DFT results

Calculations on rock-salt YTe in Fm3̄m with PET-OMAD-S (machine-learned potential) yield a B_0 of 68 GPa. As measured, it has a bulk modulus of 67 GPa (powder, high-pressure energy-dispersive XRD).
With PET-OMAD-S (machine-learned potential), we obtain for Si in Pm3̄m (under biaxial strain of +2% in the (111) plane, other dimensions fixed) a strain energy E_s of 7.967 meV/atom and an average in-plane normal stress (+ tensile, − compressive) of 4.037 GPa.
With DFT-PBEsol, we obtain for carobbiite (KF) (remark: doubtful) a hole effective mass (harmonic mean over directions) of 2.660 m₀.
With DFT-PBEsol, we obtain for MgAgHgSn in F4̄3m a theoretical band gap E_g of 0.00 eV.